DFT results

LDA gives an orthorhombic W₂Re(001) slab (Fmmm) (19.8 Å film) a calculated band gap of 0.00 eV.

HSE03 predicts that a rhombohedral ordered Cd₀.₅Zn₀.₅S(112̄0) slab (R3m) (6.0 Å film) has a calculated band gap of 2.83 eV.

HSE06@PBE predicts that a (0001)-oriented film of Si₃N₄ (about 7 Å thick, with P for the outermost N) has a calculated band gap of 2.78 eV.

PBEsol gives the (100) surface of LaCuOS (P4/nmm) (3.9 Å film) a calculated band gap of 1.30 eV. As measured, bulk LaCuOS (ZrCuSiAs type, P4/nmm) has a band gap of 3.1 eV.

HSE03 predicts that orthorhombic K₂Na₂PCl (Pmn2₁) has a calculated band gap of 0.57 eV.

HSE06 gives a rhombohedral In₂O₃(0001) slab (9.7 Å film) a calculated band gap of 2.88 eV. Experiment gives bulk In2O3 (corundum (α), R-3c) an optical gap of 3.7 eV.

HSE06@PBE predicts that a trigonal ordered Mg₀.₅Cd₀.₅Te(112̄0) slab (P3m1) (4.6 Å film) has a calculated band gap of 3.31 eV.

PBE predicts that a (101̄0)-oriented film of HfSi (about 13 Å thick, with C for the outermost Si) has a calculated band gap of 0.00 eV.

HSE03 predicts that a trigonal C₂Si(112̄0) slab (P3m1) (7.3 Å film) has a calculated band gap of 0.00 eV.

PBEsol gives tetragonal ordered Sc₀.₅In₀.₅N (P4/mmm) a calculated band gap of 0.58 eV.

PBE gives the (11-20) surface of GeSi3C3Sn (P3m1) (5.0 Å film) a calculated band gap of 0.00 eV.

PBEsol gives Fe3Ni5 (P2/m) a calculated band gap of 0.00 eV.

HSE06 predicts that Cd3SSeTe (Imm2) has a calculated band gap of 1.30 eV.

LDA predicts that the (110) surface of rock-salt HfN (Fm-3m) (19.3 Å film) has a calculated band gap of 0.00 eV. In experiments on bulk HfN (Fm-3m), the band gap is 0 eV (a metal, no gap).

HSE06@PBE predicts that rhombohedral InSe (R3m) has a calculated band gap of 0.89 eV. Experiment gives InSe (R3m) a band gap of 1.25 eV (γ, single crystal, 298 K, PL peak energy, exfoliated multilayer flake about 20 nm thick, photoluminescence).

PBEsol gives the (100) surface of RuCoSi2 (P21) (4.6 Å film) a calculated band gap of 0.00 eV.

PBEsol gives cubic AgLiS (F4̄3m) a calculated band gap of 0.38 eV.

LDA gives monoclinic Se (C2) (remark: doubtful: it relaxed to a cell whose proportions differ from the given one's by over 8%) a calculated band gap of 0.27 eV. Experimentally, Se (gray, helical chains, P3121) has a band gap of 1.84 eV.

PBE predicts that a trigonal CuFeSe₂(112̄0) slab (P3m1) (3.9 Å film) has a calculated band gap of 0.00 eV.

r2SCAN+rVV10 predicts that orthorhombic Cs₂AgAuO₂ (Fmmm) has a calculated band gap of 1.66 eV.

PBE+D3(BJ) predicts that orthorhombic MoSeTe (Pnma) has a calculated band gap of 0.00 eV.

HSE06@PBE gives a rhombohedral Y₂O₃(0001) slab (R3̄c) (12.5 Å film) a calculated band gap of 3.67 eV. When bulk Y2O3 (cubic, Ia-3) is measured, the band gap is 5.6 eV.

r2SCAN predicts that an orthorhombic Sc₂Se₃(010) slab (Pnma) (7.6 Å film) has a calculated band gap of 1.90 eV. As measured, bulk Sc2Se3 (Fddd) has a band gap of 2.13 eV.

PBE+D3 gives an isolated sheet of monoclinic BiSbSeTe₂ (Pm) (2 layers) a calculated band gap of 0.51 eV.